Within DFT-HSE06, VO2 (vanadium(IV) oxide) [C2/c, No. 15] is found to have a theoretical band gap Eg of 2.0 eV. As measured, VO2 (monoclinic M1, P21/c) has a band gap of 0.7 eV (approximate, insulating phase below 68 C).

C5H9CuNO5 [P-1, No. 2] was studied in DFT-HSE06, where its theoretical band gap Eg equals 3.6 eV.

MgMnPa2O8 [C2, No. 5] was studied in DFT-HSE06, where its theoretical band gap Eg equals 3.1 eV.

β-triniobium octabromide was studied in DFT-HSE06, where its theoretical band gap Eg equals 1.2 eV. When it is measured, the optical gap is 0.37 eV (layer-dimerized low-temperature phase, single crystal, FTIR transmission spectroscopy).

BaAlSbS4 [P21/m] was studied in DFT-HSE06, where its theoretical band gap Eg equals 3.1 eV.

Within DFT-HSE06, Rb4Pd3Br10 [I4/mmm, No. 139] is found to have a theoretical band gap Eg of 0.6 eV.

Within DFT-HSE06, Y2Cu2O5 [C2/m] is found to have a theoretical band gap Eg of 3.1 eV.

PtSO4 (platinum(II) sulfate) [C2/c, No. 15] was studied in DFT-HSE06, where its theoretical band gap Eg equals 3.7 eV.

Within DFT-r2SCAN, PrMgGa [P-62m, No. 189] (remark: 4f levels left out) is found to have a theoretical band gap Eg of 0.0 eV.

Within r2SCAN+rVV10, Cs2IF [P4/nmm, No. 129] is found to have a theoretical band gap Eg of 4.6 eV.

Within DFT-HSE06, La3RhSi3 [C2/m, No. 12] is found to have a theoretical band gap Eg of 0.0 eV.

Sr3Ag2Bi4 [C2/m, No. 12] was studied in r2SCAN+rVV10, where its theoretical band gap Eg equals 0.0 eV.

Sr4HfN4 [P-1, No. 2] was studied in DFT-HSE06, where its theoretical band gap Eg equals 1.8 eV.

Tl2Sn3Se6 [C2/m] was studied in DFT-HSE06, where its theoretical band gap Eg equals 0.0 eV.

Within DFT-HSE06, Si2H6Se [P4_32_12, No. 96] is found to have a theoretical band gap Eg of 4.8 eV.

Within DFT-r2SCAN, Y2MgAl3 [P6_3/mmc, No. 194] is found to have a theoretical band gap Eg of 0.0 eV.

Within DFT-HSE06, CsRbCN2 [Cm, No. 8] is found to have a theoretical band gap Eg of 3.9 eV.

Within DFT-HSE06, Ni2CrV3(PO4)6 [P1, No. 1] is found to have a theoretical band gap Eg of 1.5 eV.

Within DFT-HSE06, C16H6F10N2 [P-1, No. 2] is found to have a theoretical band gap Eg of 3.5 eV.

Within DFT-HSE06, C2H10F7N2Ta [C2/c, No. 15] is found to have a theoretical band gap Eg of 7.6 eV.

Within DFT-HSE06, Na4PbS4 [P-42_1c, No. 114] is found to have a theoretical band gap Eg of 2.4 eV.

Within DFT-HSE06, RbCoAsCl6 [C2] is found to have a theoretical band gap Eg of 3.7 eV.

Fr2MnF5 [P4/mmm, No. 123] was studied in r2SCAN+U, where its theoretical band gap Eg equals 2.3 eV.

Rb2SrV3F12 [C2/m, No. 12] was studied in DFT-HSE06, where its theoretical band gap Eg equals 1.0 eV.

Cs3Rb2ReO6 [C2/m, No. 12] was studied in DFT-HSE06, where its theoretical band gap Eg equals 3.6 eV.

Within DFT-HSE06, Sr2FeZrO6 [P4/mmm, No. 123] is found to have a theoretical band gap Eg of 0.0 eV.

Rb2BaPu2O7 [I4/mmm, No. 139] was studied in r2SCAN+U, where its theoretical band gap Eg equals 1.6 eV.

RbCu4F8 [C2/m] was studied in DFT-r2SCAN, where its theoretical band gap Eg equals 0.0 eV.

Ag2CuBr4 [I-42m, No. 121] was studied in DFT-HSE06, where its theoretical band gap Eg equals 1.4 eV.

YbSi2O2N2 [P1, No. 1] was studied in DFT-HSE06, where its theoretical band gap Eg equals 2.3 eV.

LaPuN2I [P2_1/m, No. 11] was studied in DFT-HSE06, where its theoretical band gap Eg equals 2.0 eV.

Within DFT-HSE06, C24H26Cl2CoN4O16 [P-1] is found to have a theoretical band gap Eg of 2.8 eV.